Simulation summary

At the DFT-r2SCAN level, the (100) face of magnesium cadmium oxide (MgCd₂O₃) (Cmc2₁) shows a valence band maximum below the vacuum level of 6.01 eV. At the DFT-r2SCAN level, the (010) surface of Zn2SnO4 (Pnma) shows a valence band maximum below the vacuum level of 6.28 eV. When Zn2SnO4 (Fd-3m) is measured, the ionisation energy is 7.94 eV. At the DFT-r2SCAN level, the (110) surface of AgF (Pm-3m) shows a valence band maximum below the vacuum level of 6.12 eV. According to r2SCAN+rVV10, the (0001) surface of Ge2Sb2Se5 (P-3m1) has a valence band maximum below the vacuum level of 5.29 eV. At the DFT-r2SCAN level, the (110) face of ZrSrNaSbO₆ (F4̄3m) shows a valence band maximum below the vacuum level of 6.65 eV. According to r2SCAN+rVV10, the (110) face of aluminum tin telluride (Al₂SnTe) (I4̄2d) has a valence band maximum below the vacuum level of 4.85 eV. At the DFT-r2SCAN level, the (112̄0) face of ZnSr₂SbP (P6̄m2) shows a valence band maximum below the vacuum level of 3.33 eV. At the r2SCAN+rVV10 level, the (10-10) surface of Ca(OH)I (P63mc) shows a valence band maximum below the vacuum level of 5.88 eV. At the DFT-r2SCAN level, the (001) face of strontium germanate (P1̄) shows a valence band maximum below the vacuum level of 5.75 eV. At the DFT-r2SCAN level, the (1̄11) face of AlKSi₃O₈ (P1̄) shows a valence band maximum below the vacuum level of 6.03 eV. According to DFT-r2SCAN, the (0001) face of K₃Ta₃O₁₂B₂ (P6̄2m) has a valence band maximum below the vacuum level of 5.78 eV. At the DFT-r2SCAN level, the (101̄0) face of Sr₃Ga₃Ge₂TaO₁₄ (P321) shows a valence band maximum below the vacuum level of 6.27 eV. According to DFT-r2SCAN, the (010) face of Mg₂GeSiN₄ (Pc) has a valence band maximum below the vacuum level of 4.83 eV. According to r2SCAN+U, the (100) face of barium trimolybdate (P2₁/c) has a valence band maximum below the vacuum level of 7.60 eV. At the r2SCAN+rVV10 level, the (100) face of Bi₂TeSe₂ (Pnma) shows a valence band maximum below the vacuum level of 5.50 eV. According to DFT-r2SCAN, the (010) surface of SrTeO4 (Pbcn) has a valence band maximum below the vacuum level of 5.69 eV. According to DFT-r2SCAN, the (110) face of protoenstatite (magnesium metasilicate) has a valence band maximum below the vacuum level of 7.40 eV. According to r2SCAN+U+rVV10, the (100) face of Fe₂Cu₃CaSb₂O₁₂ (Pn3̄) has a valence band maximum below the vacuum level of 4.97 eV. According to r2SCAN+rVV10, the (10-14) surface of smithsonite (ZnCO3) (R-3c) has a valence band maximum below the vacuum level of 7.00 eV. According to r2SCAN+rVV10, the (101) surface of BaCdS2 (Pnma) has a valence band maximum below the vacuum level of 4.87 eV. According to DFT-r2SCAN, the (100) face of thallium silver sulfide (TlAgS) (Pnma) has a valence band maximum below the vacuum level of 3.92 eV. At the r2SCAN+rVV10 level, the (0001) face of Ge₅As₂Te₈ (P3̄m1) shows a valence band maximum below the vacuum level of 4.41 eV. According to DFT-r2SCAN, the (110) face of calcium pyroniobate (C2/m) has a valence band maximum below the vacuum level of 6.92 eV. At the r2SCAN+rVV10 level, the (001) face of Ruddlesden-Popper ZrBa₂O₄ (I4/mmm) shows a valence band maximum below the vacuum level of 3.97 eV. At the r2SCAN+rVV10 level, the (112̄) face of HfTeO₅ (C2/c) shows a valence band maximum below the vacuum level of 7.24 eV. According to r2SCAN+rVV10, the (102) face of SrGeOSe₂ (P2₁2₁2₁) has a valence band maximum below the vacuum level of 5.87 eV. At the r2SCAN+D3 level, the (100) face of orthorhombic germanium monosulfide (Pnma) shows a valence band maximum below the vacuum level of 5.07 eV. Experiment gives GeS (orthorhombic (GeS-type, Pnma)) an ionisation energy of 5.7 eV (photoemission). At the DFT-r2SCAN level, the (110) surface of NaAgO (I4/mmm) shows a valence band maximum below the vacuum level of 4.05 eV. According to DFT-r2SCAN, the (110) surface of La3GaO6 (Cmc21) has a valence band maximum below the vacuum level of 4.96 eV. According to r2SCAN+rVV10, the (102) face of ordered Cd₀.₂₅Zn₀.₇₅S (I4̄2m) has a valence band maximum below the vacuum level of 6.30 eV. At the DFT-r2SCAN level, the (130) face of rubidium silver hafnium selenide (RbAgHfSe₃) (Cmcm) shows a valence band maximum below the vacuum level of 5.14 eV. At the DFT-r2SCAN level, the (001) face of Ca₂O₂Cl₂ (C2/m) shows a valence band maximum below the vacuum level of 8.09 eV.